Sc2MgZn (P4/mmm) / PET-MAD-S 1.6 (machine-learned potential) (remark: without LO-TO splitting) / maximum zone-center phonon frequency (no LO-TO splitting): 264 1/cm
ordered NaBeAs0.5P0.5 (Imma, #74) / MACE-MPA-0 (machine-learned potential) / K_0: 48 GPa
HfZrSn2Se8 (P-1) / r2SCAN+D3(BJ) / D(E) averaged from about 0.4 eV below to about 0.4 eV above E_F: 0.217 states/eV per atom / highest zone-center phonon frequency of the computed cell: 244.3 1/cm / enthalpy of mixing ΔH_mix from the C2/m end members ZrSnSe4 and HfSnSe4: 0.162 meV per atom
Cs4GaI5 (I4) / HSE06 / calculated electronic band gap: 4.00 eV
Cs2AgAs (Cmcm), +4.5% biaxial strain in the (001) plane, other dimensions held / r²SCAN (remark: without LO-TO splitting) / maximum zone-center phonon frequency (no LO-TO splitting): 201 1/cm
Sc6Al2CN (Fm-3m, #225), uniaxial strain ∥ [111]: +2.4% / r²SCAN / a: 8.951 Å / ρ_calc: 3.240 g cm⁻³ / average nearest-neighbor distance: 2.413 Å / shortest Sc–X distance (X in the first shell): 2.230 Å / largest Sc–ligand distance in the first coordination shell: 2.246 Å / average lateral strain: -0.402 %
TiTaCr4 (F-43m, #216), ε_biax = -1% in the (110) plane / r2SCAN+rVV10 / D(E) averaged from about 0.2 eV below to about 0.2 eV above E_F: 0.554 states/eV per atom / E(ε) − E(0): 3.185 meV per atom / average in-plane stress (tensile positive): -3.854 GPa
Si3MoRu2 (P4/mmm) / r2SCAN+SOC / D(E) averaged from about 0.4 eV below to about 0.4 eV above E_F: 0.469 states/eV per atom
Ti3Cu2 (I4/mmm, #139), 8 GPa / HSE06 / D(E) averaged from about 0.2 eV below to about 0.2 eV above E_F: 0.728 states/eV per atom
ordered BaCa2PSb0.5As0.5 (I4mm, #107) / r2SCAN-L / average electron effective mass: 0.57 m_e
Ga2AlNSb2 (P3m1, #156) / r²SCAN (remark: without LO-TO splitting) / maximum zone-center phonon frequency (no LO-TO splitting): 592 1/cm
ordered Na0.5Li0.5MgI3 (Cm, #8) / PET-MAD-S 1.6 (machine-learned potential) / modulus of rigidity (Hill average): 6.68 GPa / polycrystalline Young's modulus (Hill): 17.15 GPa / isotropic Poisson ratio (VRH): 0.282 / polycrystalline P-wave velocity: 2.425 km s⁻¹ / polycrystalline transverse sound velocity: 1.335 km s⁻¹ / Debye temperature from elastic constants: 132.7 K
MgTe (R3m, #160) / HSE06+BSE / n_BSE(589 nm): 2.733
SnSi3Ge4 (Pm) / r²SCAN / a: 5.704 Å / lattice parameter b: 4.024 Å / c-axis length: 8.051 Å / ρ_calc: 4.434 g cm⁻³ / average nearest-neighbor distance: 2.422 Å / ∠(a, c) of the conventional cell: 90.05 °
Zr3N2 (R-3m, #166), uniaxial strain ∥ [1-100]: -2.4% / r²SCAN (remark: without LO-TO splitting) / maximum zone-center phonon frequency (no LO-TO splitting): 502 1/cm
La2Cr2O3Te2 (I4/mmm) / PBEsol+U (remark: not the ground state) / calculated electronic band gap: 0.00 eV
Te5Se3O18 (R3) / r2SCAN+D3(BJ) / calculated electronic band gap: 2.76 eV
hexagonal Mn3Sn / LDA / net magnetization: 2.40 μ_B/atom
Zr2PbGeS6Se2 (Cm, #8), +1% (100) biaxial strain, out-of-plane dimension fixed / rVV10 / calculated electronic band gap: 0.63 eV
ordered In0.125Ga0.875Sb (R3m, #160) / r²SCAN / ρ_calc: 5.527 g cm⁻³ / average nearest-neighbor distance: 2.663 Å / a: 4.374 Å / c-axis length: 85.80 Å / ⟨d_NN⟩ (Sb site, 4-fold coordination): 2.680 Å
ScZr2N3 (P-3m1) / PBEsol (remark: without LO-TO splitting) / maximum zone-center phonon frequency (no LO-TO splitting): 542 1/cm
Ga3Al2BN6 (P3m1, #156) / PBEsol / polycrystalline transverse sound velocity: 3.788 km s⁻¹ / Debye temperature from elastic constants: 584.9 K
LuTeF (R-3m, #166) / PBEsol (remark: without LO-TO splitting) / maximum zone-center phonon frequency (no LO-TO splitting): 428 1/cm
Li2CrInO4 (C2/m, #12) / HSE06 / calculated electronic band gap: 4.10 eV
CaZn2GaAl (F222, #22) / HSE06 / calculated electronic band gap: 0.00 eV
3C-SiC (F-43m) / TASK / calculated electronic band gap: 1.98 eV [experiment: band gap = 2.4 eV (cubic 3C zincblende)]
MoZnAl2 (I-4m2, #119) / LAK / cell volume per atom: 14.9 Å3/atom
super-Cmcm InSb, uniaxial strain ∥ [001]: +1.2% / PBEsol / min. optical phonon freq. at Γ (imag. as negative): 16.56 1/cm
ScGaAl (P-6m2, #187) / PET-OMAD-S (machine-learned potential) / enthalpy of formation: -0.55 eV/atom
Ba2BiNbO6 (R-3, #148), ε_biax = +1% in the (0001) plane / HSE06 / calculated minimum direct energy gap: 3.199 eV [experiment: Ba2BiNbO6 (double perovskite, R-3): smallest direct gap = 3.24 eV (film, UV-vis transmission and reflection)]
Li5AgCu4 (Cmmm, #65), uniaxial strain ∥ [100]: -0.75% / LDA / cell volume per atom: 12.6 Å3/atom
CdHg5S2Se4 (P1, #1), ε_biax = +0.5% in the (001) plane / PET-MAD-S 1.6 (machine-learned potential) (remark: without LO-TO splitting) / maximum zone-center phonon frequency (no LO-TO splitting): 254 1/cm